First-principles data

TiSnPb2S6 [#38] | PET-MAD-S 1.6 (machine-learned potential) | volume 28.1 Å³ per atom
Zn3Mn [#123], (001) plane strained biaxially by +1.6% | GGA-PBE | volume 14.0 Å³ per atom [experiment: unstrained Zn3Mn (Pm-3m): volume = 14.38 Å³/atom (diffraction)]
VTaCN [#157], +1.5% [11-20] uniaxial strain | PET-OMat-S (machine-learned potential) | volume 10.2 Å³ per atom
VHfBa2S6 [#164] | GGA-PBEsol | volume 22.5 Å³ per atom
β-silicon nitride [#176], (10-10) plane strained biaxially by -1% | GFN1-xTB (tight binding) | volume 11.2 Å³ per atom [experiment: unstrained Si3N4 (P63/m): volume = 10.39 Å³/atom (200 K, diffraction)]
cadmium telluride (CdTe) | Stillinger-Weber (force field) | volume 34.4 Å³ per atom [experiment: volume = 34.01 Å³/atom (diffraction)]
NbTaS4 [#187], (0001) plane strained biaxially by +1.6% | rVV10 | volume 20.2 Å³ per atom
Hg4S2SeTe [#156], 10% unlike-species pairs, P3m1 ordering | GGA-PBE | volume 30.6 Å³ per atom
Zn3PSb [#25], (001) plane strained biaxially by +2.4% | GGA-PBEsol | volume 21.0 Å³ per atom
Ga2NP [#8], +1% [100] uniaxial strain | GGA-PBEsol | volume 15.4 Å³ per atom
barium monogermanide (BaGe) [#63] | PET-OMat-S (machine-learned potential) | volume 34.1 Å³ per atom [experiment: volume = 32.45 Å³/atom (diffraction)]
CsH2SbO4 [#4], (001) plane strained biaxially by -0.75% | MACE-MPA-0 (machine-learned potential) | volume 18.5 Å³ per atom
ZnCd3SeTe3 [#160], under an applied pressure of 1 GPa | Stillinger-Weber (force field) | volume 30.3 Å³ per atom
CSi3 [#42] | GFN1-xTB (tight binding) | volume 16.7 Å³ per atom
HZO (HfZrO4) [#115] | PET-OMAD-S (machine-learned potential) | volume 11.0 Å³ per atom
Ru2NbTi [#51], (001) plane strained biaxially by +1% | PET-OMAD-S (machine-learned potential) | volume 14.9 Å³ per atom